Computed values

[r²SCAN] Cl3 Cr1, two-dimensional crystal: maximum spin magnetic moment on a single atom = 2.761 Bohr magnetons
[GGA-PBE] Mn1 Se2 Zn1 (P3m1, no. 156): maximum spin magnetic moment on a single atom = 4.274 Bohr magnetons
[GGA-PBE] Cr23C6-type Ni23B6: maximum spin magnetic moment on a single atom = 0.428 Bohr magnetons
[LDA] Ni5 Zr1 (F-43m, no. 216), neutral Ni monovacancy (VNi) (6-fold site), calculated in a cell of 24 atoms: maximum spin magnetic moment on a single atom = 0.037 Bohr magnetons
[r²SCAN] O4 Ta1 Ti1 (110) surface (I41md, no. 109), film 7.1 angstroms in thickness: maximum spin magnetic moment on a single atom = 0.219 Bohr magnetons
[GGA-PBEsol] Fe2 Ni3 (100) surface (C2/m, no. 12), film 3.6 angstroms in thickness: maximum spin magnetic moment on a single atom = 2.874 Bohr magnetons
[PBE0] In3As2Sb (I-4m2), Sn substituting for Sb, 1 in 5: maximum spin magnetic moment on a single atom = 0.125 Bohr magnetons
[GGA-PBEsol] K6 Mn1 O4 (P63mc, no. 186): maximum spin magnetic moment on a single atom = 3.553 Bohr magnetons
[r²SCAN] Co1 Mg1 O2 (Pmn21, no. 31) (remark: not the ground state): maximum spin magnetic moment on a single atom = 2.451 Bohr magnetons
[r²SCAN+D3(BJ)] AlH3 (Fd-3m), neutral H vacancy, 64-atom cell: maximum spin magnetic moment on a single atom = 0.067 Bohr magnetons
[LDA] MnGeO3 (R3c): maximum spin magnetic moment on a single atom = 4.686 Bohr magnetons; vs measured: MnGeO3 (orthopyroxene (enstatite type), Pbca): ordered moment 4.27 μB (for Mn, 4.2 K, first Mn sublattice, neutron diffraction)
[LDA] Mo1 N2 Ti1 (P3m1, no. 156) (remark: doubtful): maximum spin magnetic moment on a single atom = 0.009 Bohr magnetons
[r²SCAN] Br4 Co1 Zn1, two-dimensional crystal: maximum spin magnetic moment on a single atom = 2.592 Bohr magnetons
[r²SCAN] V3Al (Pm-3n): maximum spin magnetic moment on a single atom = 0.501 Bohr magnetons
[GGA-PBEsol] CaCoNiAs2 (I-4m2), (100) surface, 6.0 Å film (remark: doubtful): maximum spin magnetic moment on a single atom = 0.000 Bohr magnetons
[GGA-PBE] Ga1 Mo4 S4 Se4 (Cm, no. 8): maximum spin magnetic moment on a single atom = 0.165 Bohr magnetons
[vdW-DF-C09] Na2 Ni1 O4 Ti1 (P2/m, no. 10), neutral Ni antisite on the Na site (NiNa) (site 2 of 2), calculated in a cell of 32 atoms (remark: doubtful: the cell's symmetry or starting geometry may have kept it from a lower structure): maximum spin magnetic moment on a single atom = 1.507 Bohr magnetons
[GGA-PBE] GeSi3O8 (Cmmm), N substituting for O (site 3 of 3), 12.5% N (remark: doubtful): maximum spin magnetic moment on a single atom = 0.299 Bohr magnetons
[GGA-PBEsol] Ce2 Fe1 Ru1 Si2 (P-4m2, no. 115): maximum spin magnetic moment on a single atom = 0.295 Bohr magnetons
[GGA-PBE] scheelite-type BaWO4 (I41/a), neutral Cu interstitial, 24-atom cell: maximum spin magnetic moment on a single atom = 0.120 Bohr magnetons
[HSE03] Cr1 Hf1 N3 Zr1 (P3m1, no. 156): maximum spin magnetic moment on a single atom = 2.233 Bohr magnetons
[r²SCAN] spinel MnRh2O4 (remark: not the ground state): maximum spin magnetic moment on a single atom = 3.967 Bohr magnetons
[LDA] ramsdellite MnO2 (100) surface, film 9.0 angstroms in thickness (remark: not the ground state): maximum spin magnetic moment on a single atom = 2.346 Bohr magnetons
[GGA-PBEsol] ordered Hf0.5Zr0.5SiO4 (I-4, no. 82), N on the O site (NO) (site 1 of 2), 1-in-16 replacement (remark: doubtful): maximum spin magnetic moment on a single atom = 0.500 Bohr magnetons
[r²SCAN] beta-CrPO4 (Cmcm, no. 63) (remark: not the ground state): maximum spin magnetic moment on a single atom = 2.862 Bohr magnetons; vs measured: ordered moment 2.55 μB (for Cr, give or take 0.1, at 5 K, by neutron diffraction, on a powder)
[GGA-PBEsol] Ba1 Fe2 S4 (P63, no. 173), Zn on the Fe site (ZnFe), 1-in-8 replacement: maximum spin magnetic moment on a single atom = 2.788 Bohr magnetons
[r²SCAN+rVV10] Cr1 Ge1 Te3 (R-3, no. 148): maximum spin magnetic moment on a single atom = 3.314 Bohr magnetons; vs measured: ordered moment 3 μB (layered van der Waals crystal, ferromagnetic, single crystal, for Cr, 10 K, magnetization)
[GGA-PBE] Al1 F5 Fe1 (100) surface (Immm, no. 71), film 5.4 angstroms in thickness: maximum spin magnetic moment on a single atom = 3.321 Bohr magnetons
[AM05+U] Cl7 Mn2 Rb3 (I4/mmm, no. 139): maximum spin magnetic moment on a single atom = 4.652 Bohr magnetons; vs measured: ordered moment 4.3 μB (Sr3Ti2O7 type, for Mn, along c, precipitated from solution, neutron diffraction)
[GGA-PBEsol] Cr1 Mn3 Te4 (10-10) surface (P-3m1, no. 164), film 7.1 angstroms in thickness (remark: not the ground state): maximum spin magnetic moment on a single atom = 3.566 Bohr magnetons
[GGA-PBEsol] Gd1 Na1 S1 Se1 (R3m, no. 160): maximum spin magnetic moment on a single atom = 6.774 Bohr magnetons
[RPBE] Ag1 Cs1 F6 Ti1 Tl1 (F-43m, no. 216): maximum spin magnetic moment on a single atom = 0.803 Bohr magnetons